Simulation summary

NiMn2Se4 [Fd-3m] by PBE (remark: doubtful) -> lattice constant a 10.28 Å, density 5.919 g/cm³, mean distance to the nearest neighbour 2.376 Å, shortest distance from Mn to its first shell of neighbours 2.518 Å, longest distance from Mn to its first shell of neighbours 2.518 Å
titanium orthosilicate [No. 65], (001) biaxial strain, ε = -1% by PBE (remark: without LO-TO splitting) -> highest zone-center phonon frequency 846 cm-1
LaLuO3 [P3m1], +1% biaxial strain in the (0001) plane by PBE -> volume 15.0 Å³/atom
SnSi3 [R3m] by GFN1-xTB (tight binding) -> volume 24.1 Å³/atom
SnGeO4 [Cmmm] by revPBE -> calculated smallest direct gap 0.694 eV
CdPbO2 [P4mm], at 3 GPa by PBE0@PBE -> calculated smallest direct gap 3.249 eV
wurtzite BeTe [P63mc], +1.5% uniaxial strain along [11-20] by HSE06@PBE -> calculated band gap 2.63 eV; vs experiment: unstrained BeTe (F-43m): band gap = 2.8 eV (indirect)
PbVCO [No. 156], +2.25% shear deformation between [1-100] and [0001] by PBE -> density of states at the Fermi level 0.183 states/eV per atom, mean Fermi velocity 5.581 10⁵ m/s, shear stress 0.188 GPa
strontium hafnium oxide [No. 127] by vdW-DF-C09 -> formation energy -3.80 eV/atom; vs experiment: SrHfO3 (monoclinic): formation enthalpy = -3.6972 eV/atom (298 K)
MoRu [R-3m] by PBEsol -> density of states within about 0.2 eV of the Fermi level 1.046 states/eV per atom, mean Fermi velocity 5.462 10⁵ m/s
cristobalite-type BAsO4 [I-4], +3% biaxial strain in the (001) plane, other dimensions held by optB86b-vdW -> calculated smallest direct gap 4.653 eV
MnFe2Ni3 [No. 12], (100) biaxial strain, ε = -1% by PBEsol -> density of states within about 0.4 eV of the Fermi level 1.074 states/eV per atom, spin polarisation near the Fermi level 10.70 %, largest spin moment on one atom 2.482 μB, energy relative to the unstrained cell 2.113 meV/atom, mean in-plane stress, positive in tension -3.232 GPa
ordered Ga0.4Al0.6N [No. 160] by PBEsol -> volume 10.8 Å³/atom
stannic oxide [No. 155] by PBE (remark: without LO-TO splitting) -> highest zone-center phonon frequency 811 cm-1; vs experiment: SnO2 (rutile, P42/mnm): highest zone-centre phonon = 782 cm⁻¹ (single crystal, B2g)
moissanite-6H (carborundum), +2.4% (11-20) biaxial strain, out-of-plane dimension fixed by PBEsol -> hole mass (harmonic mean over directions) 0.632 m_e, energy relative to the unstrained cell 20.54 meV/atom, mean in-plane stress, positive in tension 12.66 GPa; vs experiment: unstrained SiC (6H, P63mc): hole mass = 1 m_e (single overall value)
SnGeSeTe [No. 31] by rev-vdW-DF2 (remark: doubtful: the gap is so narrow that the bands may be inverted) -> mean electron effective mass 0.23 m_e
Cd2AsI, two-dimensional crystal by PBE -> lowest optical phonon at the zone centre (negative if imaginary) 32.65 cm⁻¹
alpha-Sn [Fd-3m] by GFN1-xTB (tight binding) -> volume 34.4 Å³/atom; vs experiment: volume = 34.19 Å³/atom (diffraction)
In2GaAl3N6 [P3m1] by LDA -> calculated band gap 1.87 eV
VW2NbS8 [No. 25], uniaxial strain ∥ [100]: +2%, transverse dimensions constant by PBE+D3(BJ) -> net magnetic moment 0.12 μB/atom
CaNiV2O7 [No. 59] by PBE+U -> net magnetic moment 0.18 μB/atom
MoNiSi2 [P21] by PET-OMat-S (machine-learned potential) -> volume 13.2 Å³/atom
ReMoSe4 [P-6m2] by rSCAN -> density of states within about 0.2 eV of the Fermi level 0.548 states/eV per atom
RuCoAl2 [No. 123] by PBEsol -> formation energy -0.62 eV/atom